DFT results

| Formula | Symmetry | System | Functional | Remark | Result | lab value |
|---|---|---|---|---|---|---|
| trigonal Cu3CsS2 | No. 164 | ε_[1-100] = -1.5%, uniaxial | r2SCAN+D3(BJ) | - | hole mass (harmonic mean over directions) 0.726 m_e | - |
| trigonal AlGaIn2O4 | No. 164 | - | PBE+D3(BJ) | - | calculated band gap 0.00 eV | - |
| rhombohedral Cd2BVO6 | No. 146 | - | PBEsol | doubtful | hole mass (harmonic mean over directions) 2.662 m_e | - |
| hexagonal CdTe | No. 194 | - | PBE | doubtful | density of states within about 0.2 eV of the Fermi level 0.208 states/eV per atom | - |
| MnP-type NiSi | - | (001) plane strained biaxially by +2%, remaining dimensions unchanged | PET-MAD-S 1.6 (machine-learned potential) | - | energy relative to the unstrained cell 10.99 meV/atom; mean in-plane stress, positive in tension 7.054 GPa | - |
| ZrHf3Se4Te4 | - | sheet | PBE | - | work function 4.78 eV | - |
| MoB-type WB | - | - | PW91 | - | calculated band gap 0.00 eV | band gap 0 eV (a metal, no gap) |
| CaAu2Si2 | I4/mmm | at 6 GPa | LDA | - | density of states within about 0.2 eV of the Fermi level 0.259 states/eV per atom | - |
| rhombohedral NiPd | No. 166 | (0001) biaxial strain, ε = -0.75% | PBE | - | density of states at the Fermi level 1.663 states/eV per atom; mean Fermi velocity 2.893 10⁵ m/s; spin polarisation near the Fermi level -82.17 %; largest spin moment on one atom 0.856 μB; energy relative to the unstrained cell 1.587 meV/atom; mean in-plane stress, positive in tension -2.543 GPa | - |
| monoclinic Ni2CaSiO6 | No. 9 | - | PBE+U | - | lattice constant a 10.12 Å; lattice constant b 8.883 Å; lattice constant c 5.314 Å; β of the conventional cell 107.6 ° | - |
| NiAs-type BiNi | - | - | PBE | - | density of states within about 0.2 eV of the Fermi level 0.675 states/eV per atom; mean Fermi velocity 5.839 10⁵ m/s | - |
| FeI2 | - | sheet | WC | - | density of states within about 0.2 eV of the Fermi level 1.095 states/eV per atom; spin polarisation near the Fermi level -99.74 %; largest spin moment on one atom 3.462 μB | - |
| rhombohedral ZnHfO3 | No. 155 | - | PBEsol | - | volume 11.6 Å³ per atom | - |
| rhombohedral GaInO3 | No. 161 | - | PBEsol | - | static permittivity 14.9 | - |
| tetragonal TiZrO4 | No. 115 | at p = 6 GPa | HSE06 | - | calculated band gap 4.01 eV | TiZrO4 (alloy, Pbcn) at ambient pressure: band gap 3.65 eV (diffuse reflectance at room temperature) |
| rhombohedral Hg2Ge2N3Cl3 | No. 146 | - | PBEsol | - | hole mass (harmonic mean over directions) 0.733 m_e | - |
| monoclinic GaCoNb2S2 | No. 6 | - | PBE | - | density 6.773 g/cm³; mean distance to the nearest neighbour 2.346 Å; lattice constant a 5.038 Å; lattice constant b 3.347 Å; lattice constant c 5.985 Å; β of the conventional cell 113.1 ° | - |
| trigonal RePtSe4 | No. 156 | at p = 0.5 GPa | LDA | - | density of states within about 0.2 eV of the Fermi level 0.595 states/eV per atom; spin polarisation near the Fermi level 65.79 %; largest spin moment on one atom 0.743 μB | - |
| trigonal Al6NP3Sb2 | No. 156 | at p = 3 GPa | r2SCAN | - | density of states within about 0.4 eV of the Fermi level 0.086 states/eV per atom | - |
| orthorhombic AlInScN3 | No. 44 | ε_[001] = -1%, uniaxial | PBEsol | - | energy relative to the unstrained cell 1.338 meV/atom; uniaxial stress, positive in tension -3.701 GPa | - |
| tetragonal Pb2SSe | No. 129 | - | r2SCAN+rVV10 | - | calculated band gap 0.58 eV | PbS0.5Se0.5 (alloy, Fm-3m): band gap 0.33 eV (300 K) |
| rhombohedral MnZnSeTe | No. 166 | AFM, alternating (0001) planes | LDA | - | density of states within about 0.4 eV of the Fermi level 0.577 states/eV per atom; spin polarisation near the Fermi level 10.14 %; largest spin moment on one atom 3.901 μB; energy relative to the ferromagnetic start 11.46 meV per Mn atom | - |
| L12 GaPt3 | - | - | MACE-MPA-0 (machine-learned potential) | - | longitudinal speed of sound in a polycrystal 4.094 km/s; transverse speed of sound in a polycrystal 1.897 km/s; elastic Debye temperature 256.0 K | - |
| monoclinic VHfS4 | No. 12 | spin polarisation off | PBE+D3(BJ) | doubtful | density of states within about 0.4 eV of the Fermi level 0.574 states/eV per atom | - |